First-principles data

formula & space group & system & functional & remark & result & lab value \\
\hline
In$_{7}$Sn$_{5}$ & Pmm2, #25 & - & PET-MAD-S 1.6 (machine-learned potential) & doubtful: it relaxed to a cell whose proportions differ from the given one's by over 8% & lowest zone-center optical phonon frequency (negative if imaginary) -34.18 cm-1 & - \\
TaNiSi$_{2}$ & Cmcm, #63 & - & HSE06 & - & density of states within about 0.2 eV of the Fermi energy 0.361 states/eV per atom & - \\
C10H7Sb3 & P-1 & - & rVV10 & - & calculated smallest valence-to-conduction band gap at the same k-point 0.723 eV & - \\
ScPdLiAl & I-4m2, #119 & - & BEEF-vdW & - & V/N 16.3 Å³ per atom & - \\
Hf$_{2}$CoIn & P4/mmm, #123 & - & r²SCAN & - & density of states within about 0.2 eV of the Fermi energy 0.641 states/eV per atom; mean carrier speed at the Fermi energy 3.530 10⁵ m/s; spin polarization ratio near the Fermi energy 7.95 %; largest local spin magnetic moment μ$_{spin}$ 1.497 Bohr magnetons & - \\
Y$_{5}$O$_{7}$ & C2/m, #12 & - & HISS & - & V/N 13.5 Å³ per atom & - \\
Sn$_{2}$GeSSe$_{5}$ & P3m1, #156 & - & r2SCAN+rVV10 & - & formation enthalpy -0.34 eV per atom & - \\
Zr$_{4}$MoN$_{4}$ & I4/m, #87 & biaxially strained by +0.75% in the (001) plane & PBEsol+DMFT & - & long-time d-shell moment in the paramagnet (maximum over sites) 0.168 Bohr magnetons; largest equal-time local magnetic moment of any d shell 1.732 Bohr magnetons; quasiparticle mass enhancement 1.085 & - \\
MgGeN2 & R-3m & +1% uniaxial strain along [1-100], other dimensions held & DD-r2SCANH & - & calculated smallest valence-to-conduction band gap at the same k-point 4.818 eV & MgGeN2 (Pna21): band gap 4.28 eV (film, optical transmittance) \\
InAl$_{3}$PSb$_{3}$ & R3m, #160 & - & r²SCAN & - & density 4.309 g/cm3; nearest-neighbor distance averaged over all atoms 2.580 Å; lattice parameter a 4.325 Å; unit-cell edge length c 42.24 Å; mean In-site bond distance (CN = 4) 2.674 Å & - \\
Mn$_{3}$PtPdNi$_{7}$ & Pmmm, #47 & at a pressure of 3 GPa & PBEsol+DMFT & - & long-time d-shell moment in the paramagnet (maximum over sites) 3.549 Bohr magnetons; largest equal-time local magnetic moment of any d shell 3.711 Bohr magnetons & - \\
YAlCO & R-3m, #166 & -2.4% axial strain along [11-20] at fixed cross-section & r²SCAN & - & electron effective mass m* 0.38 m0 & - \\